Simulation summary

gas-phase dissociation La(OH)(OEt)2⁻ → La(OH)(OEt)⁻ + OEt by ωB97M-V//ωB97X-D3(BJ) (remark: not checked against measurements; a structure keeps a stray imaginary mode) → E_diss at 0 K 4.35 eV
vapor-phase conversion of GaF3 and GeH3 into GaF2 and GeH3F by an abstraction mechanism by transition-state theory with Eckart tunneling on PBE0-D3(BJ)//ωB97X-D3(BJ) (remark: overstated, as the saddle lies below the reactants) → log₁₀ of the second-order rate constant (cm³ molecule⁻¹ s⁻¹) in the infinite-pressure limit at 100 °C -10.5, log₁₀ of the second-order rate constant (cm³ molecule⁻¹ s⁻¹) in the infinite-pressure limit at 200 °C -11.0, log₁₀ of the second-order rate constant (cm³ molecule⁻¹ s⁻¹) in the infinite-pressure limit at 300 °C -11.4, log₁₀ of the second-order rate constant (cm³ molecule⁻¹ s⁻¹) in the infinite-pressure limit at 400 °C -11.6
clean Si(001)-2×1, with its top layer of As, neutral Ga atom on Si's site, 2.36 nm² cell by HSE06-D3(BJ)//r2SCAN+rVV10 (remark: r2SCAN+rVV10 missed its lab check; its electronic state is in doubt) → E_seg, 9th → 2nd layer (negative if favorable) -0.63 eV, segregation energy from the ninth to the third atomic layer (between the dimer rows), negative if favourable -0.26 eV, E_seg(9→4), inter-row site, negative = favourable -0.11 eV, ΔE(9→4) under a dimer row, negative when favorable 0.10 eV, ΔE(9→6), negative when favorable -0.03 eV
the aqueous cleavage of the Si-N bond of SiF3-N(SiH3)2 (a cluster model of silicon nitride) by H3PO4, 1 further explicit water, etchant at 1 mol/L, associative path by ωB97M-V/C-PCM//B3LYP-D4 (remark: this method missed its lab check) → Gibbs energy change ΔG for forming the prereaction complex from the separated reactants at 25 °C 30.0 kJ mol⁻¹, G(TS1) − G(separated reactants) for Si–O formation at 25 °C 31.3 kJ mol⁻¹, ΔG for forming the first intermediate, an adduct, from the separate reactants at 25 °C 18.8 kJ mol⁻¹, free energy of the hydrogen-transfer transition state TS2 with respect to the isolated reactants at 25 °C 47.1 kJ mol⁻¹, free energy of intermediate 2 (an adduct) with respect to the isolated reactants at 25 °C 21.0 kJ mol⁻¹, free energy at 25 °C of the third activated complex (cleavage of the Si-N bond) with the separated reactants taken as zero 34.8 kJ mol⁻¹
a-InZnO (In:Zn = 1:5), Zn atom (bonded to 4 O at 1.93 to 2.03 Å), no defects, quench #6 by LAK on r2SCAN geometries (remark: such values missed their lab check; a learned potential made the glass) → electric quadrupole interaction constant C_Q(⁶⁷Zn) 12.4 MHz
titanium silicide TiSi2 (space group Cmcm) by RPBE on r2SCAN geometries → enthalpy of formation -0.52 eV/atom [experiment: TiSi2 (Fddd): formation enthalpy -160 kJ/mol (mass spectrometry)]
gas-phase dissociative ionization e⁻ + BMe3(PMe3) → BMe3⁺ + PMe3 + 2 e⁻ by r2SCAN-D4//ωB97X-D3(BJ) (remark: not checked against measurements) → thermochemical threshold at 0 K 10.22 eV
Mg-Ti co-doped h-BN-like AlN (16.7% Mg, 16.7% Ti of cation sites), constrained to be planar, Al32Mg8Ti8N48 SQS supercell, one configuration, coherent with wurtzite (0001) at 0% biaxial strain by r2SCAN+rVV10 (remark: the same calculation in HSE06 missed its lab check) → theoretical E_gap (counting any defect levels) 0.64 eV
bare Co(0001), ordered monolayer of the thiol C18H38S (R-SH → RS* + ½ H2, R = octadecyl) by rev-vdW-DF2 (remark: not checked against measurements; a small difference, which magnifies errors) → incremental reaction energy per added molecule (3.81 → 4.76 nm⁻², negative if exothermic) -3.1 eV, incremental reaction energy per added molecule (4.76 → 5.44 nm⁻², negative if exothermic) -3.2 eV
initially bare Ir(100), after adsorbing 10.2 O per nm², 1.18 nm² cell by r2SCAN+rVV10 (remark: a rebuilt layer, which a real surface needn't reach) → mean Bader charge of added O bonded to 2 Ir -0.71 e, d(O-Ir), mean for added O bonded to 2 Ir 1.928 angstrom
α-quartz GeO2 (space group P3_121), vacancy–Y complex (VO–YGe), charge 0, spin 1/2, about C1 symmetry, nucleus: Ge with 3 O at 1.77 to 1.82 Å, with the most spin by DD-PBE0 on HSE06 geometries (remark: this charge is never the stable one; the isotropic part lacks core polarization) → a_iso(⁷³Ge) -722 MHz, ⁷³Ge dipolar hyperfine constant T (A∥ = a_iso + 2T) -21.7 MHz
bare W(110) substrate, ordered monolayer of the thiol C11H25NS (R-SH → RS* + ½ H2, R = 11-aminoundecyl), molecules packed at 3.54 per nm², 1 to a cell by rev-vdW-DF2 (remark: not checked against measurements) → energy change per molecule on reaction of the gas with the uncoated surface (negative if energy is released) -3.39 eV, area-normalized reaction energy with respect to the uncoated substrate and the vapor (negative values favorable) -12.0 eV/nm², φ (uncoated substrate) 5.06 eV
Al(CH3)* on Al/Cu-terminated θ-CuAl2(101), slab cell with a surface area of 1.41 nm² by RPBE//rev-vdW-DF2 (remark: not checked against measurements; at best metastable in rev-vdW-DF2) → ΔE_f per adsorbate at 11.4 nm^-2 vs. Al(s), CH4(g), H2(g), mean 1.15 eV
extra Y atom in phosphosilicate glass with one P to eight Si, q = +1, E_F = E_g/2 above the VBM, average of the lowest-energy sites of all cells by DD-PBE0 on r2SCAN geometries (remark: not checked against measurements; the glass is a bond-switching model) → E_sol (ref. free Y atom) -7.96 eV
elementary step N2H4* → NH2NH* + H* on (CH3)3CN-covered Mo(321) with 3.0 preadsorbed (CH3)3CN per nm², slab cell with a surface area of 1.67 nm² by rev-vdW-DF2 (remark: this method missed its lab check on clean surfaces' barriers; the layer rearranges into a lower form than its reference; the layer has a lower arrangement that the search missed; the search may have missed a lower arrangement of the layer) → E_a of the reverse step, with the products adsorbed apart as the reference 1.72 eV
HfZrO4 (space group Pc), Ta on Hf's site next to interstitial H, polar orthorhombic phase, Hf and Zr in alternate (001) planes, charge +1, spin 1/2, about C1 symmetry, nucleus: Zr with 7 O at 2.04 to 2.25 Å, 3.46 Å from the atom with the most spin by HSE06 (remark: hardly checked against measurements for such a metal; this charge is never the stable one; the isotropic part is numerically unsure by about 3 MHz; the isotropic part lacks core polarization) → ⁹¹Zr Fermi contact term A_iso -11.2 MHz